Hg4S3Te [P3m1]
functional: PBEsol
remark: without LO-TO splitting
ω_max(Γ): 272 1/cm

In3AlGa2As6 [P31m]
functional: PBE
remark: without LO-TO splitting
ω_max(Γ): 319 1/cm

Cs4Cl3Br [Pmmm]
functional: MACE-MPA-0 (machine-learned potential)
remark: without LO-TO splitting
ω_max(Γ): 146 1/cm

W5MoN6 [P-6m2]
functional: PET-OMat-S (machine-learned potential)
remark: without LO-TO splitting
ω_max(Γ): 464 1/cm

defect chalcopyrite CdGa2S4 [I-4]
functional: PBEsol
remark: without LO-TO splitting
ω_max(Γ): 359 1/cm
experimental value: highest zone-centre phonon = 367 cm⁻¹ (infrared reflectivity)

Mo2Ir [Fm-3m]
functional: LDA
remark: without LO-TO splitting
ω_max(Γ): 199 1/cm

InAlPSb [Pmm2], same cell size and shape as GaAlPSb
functional: PBE
remark: without LO-TO splitting
ω_max(Γ): 419 1/cm

HgZnTe2 [P3m1], uniaxial [0001] strain of +1.5%
functional: PET-OMat-S (machine-learned potential)
remark: without LO-TO splitting
ω_max(Γ): 155 1/cm